Calculated properties

1. Ag1 Ni7 (space group No. 225): r2SCAN meta-GGA near-Fermi-level density of states (DOS, window half-width ≈ 0.2 eV) 1.175 states/eV per atom, spin polarization near E_F -78.70 %, highest spin moment of any atom 0.823 μ_B
2. Ge5 Si1 Sn2 (space group No. 8), biaxial ε_∥ = +3%, (001) plane: vdW-DF2 lowest Γ-point phonon frequency excluding acoustic modes (imaginary reported as negative) 46.45 cm^-1
3. Hg5 S4 Se1 (space group No. 139): r2SCAN+rVV10 computed E_g 0.00 eV
4. sulfur (space group No. 154), +1.5% uniaxial strain parallel to [0001]: HSE06+D3 cell volume per atom 27.1 Å3/atom [lab value: unstrained S (Fddd): volume 25.76 Å³/atom (298 K, diffraction)]
5. CaLi (space group Pm-3m): HSE12s+SOC near-Fermi-level density of states (DOS, window half-width ≈ 0.2 eV) 0.686 states/eV per atom, average v_F 7.380 10⁵ m/s
6. C1 Ga1 W2 (space group No. 194): PET-OMat-S (machine-learned potential) modulus of rigidity (Hill average) 79.09 GPa, Young's modulus E in the Hill approximation 209.3 GPa, C11 289.1 GPa, C12 119.6 GPa, C13 173.6 GPa, C33 266.4 GPa
7. Hf1 Mn1 Pd2 (space group No. 139): PET-OMat-S (machine-learned potential) compression modulus 106 GPa
8. Re1 S8 Sn2 Zr1 (space group No. 12): HSE06 hybrid DFT near-Fermi-level density of states (DOS, window half-width ≈ 0.4 eV) 0.317 states/eV per atom
9. SrIn2I4 (space group C2/m), -1.6% biaxial strain in the (010) plane: rVV10 (remark: without LO-TO splitting) highest Γ-point phonon frequency 134 cm^-1
10. Au1 In2 Pd1 (space group No. 164): vdW-DF-cx cell volume per atom 21.0 Å3/atom
11. Bi6 Ca1 In3 Sr2 (space group No. 12), under +3% shear between [001] and [010]: r2SCAN meta-GGA near-Fermi-level density of states (DOS, window half-width ≈ 0.4 eV) 0.428 states/eV per atom, strain energy 0.992 meV/atom, shear stress 0.353 GPa
12. Ge1 Si1 (space group No. 69), -1.5% biaxial (001) strain at constant perpendicular cell length: GFN1-xTB (tight binding) strain energy 5.949 meV/atom, average in-plane stress (tensile positive) -2.707 GPa
13. KNaSrSn (space group F-43m): DFT (PBEsol) electron effective mass m* 0.24 m_0
14. Mo2 Ti1 (space group No. 63): PET-OMAD-S (machine-learned potential) cell volume per atom 15.3 Å3/atom
15. Bi1 Ca1 Li1 (space group No. 139): DFT (PBEsol) lowest Γ-point phonon frequency excluding acoustic modes (imaginary reported as negative) 48.93 cm^-1
16. Be1 Li1 P1 (space group No. 129), -0.75% uniaxial strain parallel to [001]: mBJ electron effective mass m* 0.35 m_0
17. S1 Se3 Sn1 Zn3 (space group No. 156): r2SCAN meta-GGA electron effective mass m* 0.75 m_0
18. Br4 Cr1 Rb2 (space group No. 139): MACE-MPA-0 (machine-learned potential) (remark: without LO-TO splitting) highest Γ-point phonon frequency 198 cm^-1
19. B2 LaAg: MACE-MPA-0 (machine-learned potential) cell volume per atom 28.1 Å3/atom [lab value: volume 26.58 Å³/atom (diffraction)]
20. HfO2 (space group Pca21), -1% uniaxial strain along [010]: PET-MAD-S 1.6 (machine-learned potential) cell volume per atom 11.1 Å3/atom [lab value: unstrained HfO2 (P21/c): volume 11.53 Å³/atom (diffraction)]
21. beta-beryllium nitride, biaxial ε_∥ = +1.2%, (0001) plane: TM cell volume per atom 6.9 Å3/atom [lab value: unstrained Be3N2 (Ia-3): volume 6.75 Å³/atom (diffraction)]
22. gamma-molybdenum monocarbide (space group No. 187), biaxial ε_∥ = -2%, (0001) plane: DFT (PBEsol) cell volume per atom 9.8 Å3/atom
23. TaNbV3 (space group Cm), at 3 GPa: HSE06 hybrid DFT cell volume per atom 14.9 Å3/atom
24. Al3 Ca3 Ga2 Zn1 (space group No. 189), using the Ca3ZnAl3Sn2 cell parameters: HSEsol computed E_g 0.00 eV
25. Si2GeSn (space group R3m), +2.4% biaxial strain in the (0001) plane: HSE06 hybrid DFT computed minimum direct energy gap 0.301 eV
26. K2RbLaI6 (space group R3): HSE06 hybrid DFT computed minimum direct energy gap 4.835 eV
27. KCaSb (space group P4/nmm): DFT (PBEsol) static ε_r 13.7
28. As1 Au1 O5 Zr1 (space group No. 15): vdW-DF3-opt1 cell volume per atom 14.8 Å3/atom
29. tetragonal CsAgCl2: r2SCAN meta-GGA unit cell dimension a 5.063 angstrom, lattice parameter c 9.859 angstrom, density ρ 4.096 g/cm³, average nearest-neighbor distance ⟨d_NN⟩ 2.802 angstrom
30. C7 Si9 (space group No. 160): DFT (PBEsol) near-Fermi-level density of states (DOS, window half-width ≈ 0.4 eV) 0.237 states/eV per atom
31. As2 Ba1 Sr1 Zn1 (space group No. 36): rev-vdW-DF2 cell volume per atom 29.0 Å3/atom
32. CaWO4 (space group I41/a): r2SCAN meta-GGA static ε_r 10.3 [lab value: static permittivity 10 (ceramic, microwave frequency, sintered 1150 C)]